ordered Mg₀.₄Zn₀.₆Te(100) surface (Imm2, no. 44), 4.4 Å thin film | DFT (PBEsol) | computed minimum direct band gap: 2.561 eV
pyrite-type ruthenium diselenide(001) surface, 8.9 Å thin film | HSE06@PBE | computed minimum direct band gap: 1.405 eV
AlSb (aluminium antimonide), (110) face, 13.1 Å thin film | DFT (PBE) | computed minimum direct band gap: 1.345 eV [experiment: bulk AlSb (zincblende, F-43m): smallest direct gap = 2.2 eV (300 K)]
CsCl-type caesium iodide | PBE+rVV10L | computed minimum direct band gap: 3.655 eV [experiment: band gap = 6.2 eV]
wurtzite lithium chloride(101̄0) surface, 10.2 Å thin film | DFT (PBE) | computed minimum direct band gap: 5.773 eV [experiment: bulk LiCl (Fm-3m): band gap = 9.4 eV]
Zn₂PI(112̄0) surface (P3m1, no. 156), 6.0 Å thin film | PBE0@PBE | computed minimum direct band gap: 3.718 eV
alpha-quartz silicon(IV) oxide (P3₂21, no. 154) | PBE0@PBE | computed minimum direct band gap: 8.743 eV [experiment: SiO2 (P42/mnm): optical gap = 8.75 eV (single crystal, 290 K, optical absorption threshold)]
GaAs (gallium monoarsenide), (110) face, 12.1 Å thin film | DFT (PBEsol) | computed minimum direct band gap: 1.009 eV [experiment: bulk GaAs (cubic, F-43m): band gap = 1.4 eV (298 K)]
rh-diindium trioxide(0001) surface, 4.9 Å thin film | r2SCAN meta-GGA | computed minimum direct band gap: 1.717 eV [experiment: bulk In2O3 (cubic, Ia-3): band gap = 2.8 eV]
K2NiF4-type Ba₂ZrS₄ | HSE06@PBE | computed minimum direct band gap: 1.763 eV
rock-salt SrTe (Fm-3m), (110) surface, 9.5 Å film | PW91 | computed minimum direct band gap: 1.831 eV [experiment: bulk SrTe (Fm-3m): smallest direct gap = 3.6 eV (optical spectroscopy)]
HgCd₂S₂Se(112̄0) surface (P3m1, no. 156), 8.5 Å thin film | r2SCAN meta-GGA | computed minimum direct band gap: 1.500 eV
BaHfN2 (R3m), (11-20) surface, 5.5 Å film | HSE06 hybrid DFT | computed minimum direct band gap: 0.983 eV [experiment: bulk BaHfN2 (P4/nmm): smallest direct gap = 2.18 eV (298 K, diffuse reflectance)]
BN (boron nitride) (P6̄m2, no. 187), two-dimensional crystal, layer count 3 | r2SCAN+rVV10 | computed minimum direct band gap: 5.209 eV [experiment: BN (hexagonal layered, P63/mmc): smallest direct gap = 6.36 eV (film, 300 K, photocurrent excitation spectroscopy)]
PbBr₂ (plumbous bromide) (Cmce, no. 64) | DFT-LDA (remark: doubtful: a label or description may not fit the structure that was computed) | computed minimum direct band gap: 2.298 eV [experiment: PbBr2 (Pnma): optical gap = 3.97 eV (8 K, polarized reflectance)]
Ga₂SbBi(112̄0) surface (R3m, no. 160), 8.9 Å thin film | DFT (PBE) | computed minimum direct band gap: 0.438 eV
scheelite-type hafnium germanate(001) surface, 5.3 Å thin film | PBE0@PBE | computed minimum direct band gap: 6.154 eV
Bi₃SbSe₃Te₃ (Cm, no. 8), two-dimensional crystal, layer count 2 | r2SCAN+D3(BJ) | computed minimum direct band gap: 0.737 eV
Li₃As (trilithium arsenide) (P6/mmm, no. 191), (112̄0) face, 6.8 Å thin film | HSE06@PBE | computed minimum direct band gap: 1.571 eV
lead tin sulfide (PbSnS₂) (Amm2, no. 38), (010) face, 10.3 Å thin film | rev-vdW-DF2 (remark: doubtful) | computed minimum direct band gap: 1.128 eV
MgF₂ (magnesium difluoride) (Pa3̄, no. 205) | HSE06@PBE | computed minimum direct band gap: 9.379 eV [experiment: MgF2 (P42/mnm): band gap = 12.4 eV (reflectance)]
hafnium zirconium selenide (Hf₂ZrSe₆) (C2/m, no. 12) | vdW-DF-C09 | computed minimum direct band gap: 0.486 eV
MgHg₂S₂Se(112̄0) surface (P3m1, no. 156), 4.2 Å thin film | HSE06 hybrid DFT | computed minimum direct band gap: 3.321 eV
rock-salt BaSe (Fm-3m), (001) surface, 16.4 Å film | TPSS | computed minimum direct band gap: 1.878 eV [experiment: bulk BaSe (NaCl structure, Fm-3m): smallest direct gap = 3.66 eV (2 K, at X)]
ordered SrZr₀.₅Ti₀.₅O₃(100) surface (I4/m, no. 87), 11.2 Å thin film | DFT (PBEsol) | computed minimum direct band gap: 2.993 eV
Mg2PCl (P3m1), (11-20) surface, 5.9 Å film | DFT (PBE) | computed minimum direct band gap: 1.109 eV
monoclinic InGaO₃(001) surface (C2/m, no. 12), 5.9 Å thin film | r2SCAN meta-GGA | computed minimum direct band gap: 1.264 eV [experiment: bulk InGaO3 (β-Ga2O3 type, C2/m): band gap = 3.3 eV (approximate)]
aluminum gallium antimonide (Al₅GaSb₆) (Cm, no. 8) | HSE06@PBE | computed minimum direct band gap: 1.572 eV
ordered CuIn₀.₅Al₀.₅O₂(101̄0) surface (P3̄m1, no. 164), 10.6 Å thin film | DFT (PBEsol) | computed minimum direct band gap: 0.871 eV
Ga4AlP2As3 (I-4m2), (100) surface, 5.9 Å film | DFT (PBEsol) | computed minimum direct band gap: 0.669 eV
AlSe (aluminium monoselenide) (C2/m, no. 12), two-dimensional crystal, layer count 2 | PBE0@PBE | computed minimum direct band gap: 3.776 eV
Ga₂AlP₂As(010) surface (Cm, no. 8), 3.9 Å thin film | PBE0@PBE | computed minimum direct band gap: 3.470 eV